First-principles data

compound & symmetry & system & theory & remark & result & observed \\
\hline
orthorhombic Al₄Pd₃Ag₃La₂ & Amm2 & - & DFT-PBE & - & unit cell dimension a 8.918 angstrom; cell length b 5.424 angstrom; unit cell dimension c 9.726 angstrom; density ρ 7.261 g/cm³; mean NN distance 2.738 angstrom; shortest bond length from La to its first coordination sphere 3.031 angstrom & - \\
cubic perovskite TiSrO₃ & - & - & optB88-vdW & - & mean atomic volume 12.1 Å3/atom & volume = 11.91 Å³/atom (diffraction) \\
RbPbBr3 & Pm-3m & on the lattice of RbCdBr3 & SevenNet-0 (machine-learned potential) & without LO-TO splitting & highest-frequency Γ mode without LO–TO splitting 182 1/cm & - \\
orthorhombic Al₃GaN₄ & Pmc2₁ & Pmc21 order with 42% unlike pairs & DFT (LDA) & doubtful: it includes the strain energy of another functional's geometry & ΔH_f -1.52 eV atom⁻¹ & - \\
hexagonal WMoN₂ & P6̄m2 & +1% biaxial strain in the (0001) plane & PET-OMat-S (machine-learned potential) & - & mean atomic volume 10.4 Å3/atom & - \\
PdNiGeSi & Pm & - & DFT-PBEsol & - & electronic DOS in a window of about ±0.2 eV centered on the Fermi energy 0.256 states/eV per atom & - \\
In3Ga2P4As & R3m & at 8 GPa & PBE+D3 & - & effective mass of electrons 0.12 m0 & - \\
tetragonal Cu₂AuAsTe₄ & P4̄2m & - & PBEsol+D3 & - & electronic DOS in a window of about ±0.2 eV centered on the Fermi energy 0.570 states/eV per atom & - \\
cubic Sb₂Si₂O₇ & Fd3̄m & - & DFT-r2SCAN & - & ΔH_f -1.97 eV atom⁻¹ & - \\
hexagonal Nb₂SSe₃ & P6̄m2 & +1% biaxial strain in the (0001) plane & DFT (LDA) & doubtful & electronic DOS in a window of about ±0.4 eV centered on the Fermi energy 0.720 states/eV per atom & - \\
orthorhombic AlB₃N₄ & Imm2 & at 1.5 GPa & PET-OMat-S+D3(BJ) (machine-learned potential) & - & mean atomic volume 10.1 Å3/atom & - \\
tetragonal ZnHgTe₂ & P4̄m2 & - & DFT-PBE & - & frequency of the lowest Γ-point optical mode (negative values denote imaginary frequencies) 29.65 1/cm & - \\
trigonal AlGaIn₂O₄ & P3̄1m & -0.5% biaxial strain in the (0001) plane & PET-OMAD-S (machine-learned potential) & - & mean atomic volume 12.2 Å3/atom & - \\
trigonal Zr₂S₃Se & P3m1 & - & PBE+D3(BJ) & - & G_H 27.92 GPa; polycrystalline Young's modulus (Hill) 67.86 GPa; C11 131.2 GPa; C12 26.07 GPa; C13 9.80 GPa & - \\
PbBi5 & P-62m & at 1.5 GPa & PBE+D3 & - & mean atomic volume 30.5 Å3/atom & - \\
Ba2PbHfO6 & P4/mmm & - & r2SCAN+rVV10 & doubtful & reciprocal of the direction-averaged inverse hole effective mass 1.226 m0 & - \\